| formula | symmetry | system | observed | functional | remark | result |
|---|---|---|---|---|---|---|
| Ge | P43212 | - | volume 20.45 Å³/atom (diffraction) | r²SCAN | - | volume 21 Å³ per atom |
| Si6C | R3m | - | - | Tersoff (force field) | - | volume 17 Å³ per atom |
| WSbI | P-6m2 | - | - | rev-vdW-DF2 | - | density 9.925 g/cm³; mean distance to the nearest neighbour 2.810 Å; lattice constant a 3.367 Å; lattice constant c 14.74 Å; mean distance from the Sb site to its 3 nearest neighbours 2.798 Å |
| In3AlN4 | Pm | +3% (001) biaxial strain, out-of-plane dimension fixed | - | PET-OMAD-S (machine-learned potential) | - | energy relative to the unstrained cell 24.66 meV/atom; mean in-plane stress, positive in tension 8.755 GPa |
| IrCoSi2 | P21 | (001) plane strained biaxially by +2.4% | - | PBEsol | - | calculated band gap 0.0 eV |
| Ta2TiC3 | Immm | (010) plane strained biaxially by -1.5% | - | revPBE | - | density of states within about 0.2 eV of the Fermi level 0.298 states/eV per atom |
| ZnO | - | at 10 GPa | ZnO (P63mc) at ambient pressure: volume 11.90 Å³/atom (298 K, diffraction) | PBEsol | - | volume 11 Å³ per atom |
| t-Te | - | - | volume 33.99 Å³/atom (diffraction) | LDA | - | volume 31 Å³ per atom |
| 1T-PtTe2 | - | - | formation enthalpy -14 kcal/mol (298 K) | PBE | doubtful: it includes the strain energy of another functional's geometry | formation energy -0.4 eV per atom |
| MgSn5O6 | P4mm | - | - | HSE06@PBE | - | calculated band gap 1.1 eV |
| Zr2Ti2Pt3Si5 | C2 | in the unit cell of Zr2Ti2Ge3Si5 | - | SCAN | - | calculated band gap 0.0 eV |
| vacancy-ordered double perovskite Cs2SnCl6 | - | - | optical gap 4.39 eV (powder, UV-vis absorption edge) | HSE06@PBE | - | calculated band gap 4.0 eV |
| MgCo2O3 | Imm2 | - | - | LDA | not the ground state; doubtful: it includes the strain energy of another functional's geometry | formation energy -1.4 eV per atom |
| TlCl | Fm-3m | - | TlCl (CsCl structure, Pm-3m): band gap 3.25 eV (4.2 K, indirect, X6+ to R6-) | GW (G0W0 from PBE) | - | calculated band gap 4.0 eV |
| BaSrTi2O6 | Pmm2 | - | - | rigid-ion Morse (force field) | doubtful | volume 12 Å³ per atom |
| Ba2Zn3O5 | Immm | at 4 GPa | - | PBE | - | calculated band gap 0.7 eV |
| TaNbO5 | C2/m | [010] axis strained by -3.6%, remaining dimensions unchanged | - | AM05 | - | calculated smallest direct gap 2.223 eV |
| TlGaSeTe | R3m | +1.2% shear strain between [1-100] and [0001] | - | PBE+D3(BJ) | doubtful: the gap is so narrow that the bands may be crossed or inverted | calculated band gap 0.0 eV |
| SnBi2Te4 | I-4m2 | [001] axis strained uniaxially by +1% | - | PBEsol | - | energy relative to the unstrained cell 0.984 meV/atom; uniaxial stress, positive in tension 0.928 GPa |
| LiPd | R-3m | - | - | r²SCAN | - | density of states within about 0.2 eV of the Fermi level 0.301 states/eV per atom; mean Fermi velocity 7.853 10⁵ m/s |
| cubic SrSnO3 | - | - | SrSnO3 (Pnma): volume 13.07 Å³/atom (diffraction) | rigid-ion Morse (force field) | - | volume 13 Å³ per atom |
| LuGaO3 | I4/mcm | - | - | PBEsol | doubtful | hole mass (harmonic mean over directions) 2.140 m_e |
| Sn2Ge2Se5S3 | - | two-dimensional structure, under an in-plane biaxial strain of -2.4% | - | LDA | doubtful | ionization energy 5.9 eV |
| SnSiO4 | C2 | +1% uniaxial strain along [010] | - | PBE | - | hole mass (harmonic mean over directions) 1.988 m_e; energy relative to the unstrained cell 0.161 meV/atom; uniaxial stress, positive in tension 0.492 GPa |
| Na2FeO3 | Cmc21 | (001) plane strained biaxially by -0.5% | - | LDA+U | - | calculated smallest direct gap 0.691 eV |
| Ruddlesden-Popper Ba2PbO4 | I4/mmm | +3.6% shear strain between [001] and [110] | - | PBE | - | energy relative to the unstrained cell 2.823 meV/atom; shear stress 1.374 GPa |
| MgCd2ZnO4 | P3m1 | - | - | r²SCAN | - | formation energy -1.7 eV per atom |
| Mg2Zn3S4Se | R3m | - | - | PET-MAD-S 1.6+D3(BJ) (machine-learned potential) | - | volume 21 Å³ per atom |
| SnWO5 | I4mm | - | - | PBEsol | - | formation energy -1.7 eV per atom |
| CSi2O6 | C222 | - | - | LDA+U | - | electron effective mass 0.78 electron masses |
| CaCuOS | Pmmm | - | - | PBE | - | mean Fermi velocity 5.840 10⁵ m/s |
| Pd2CoNiO4 | P2/m | - | - | LDA | - | magnetic moment 0.1 μB per atom |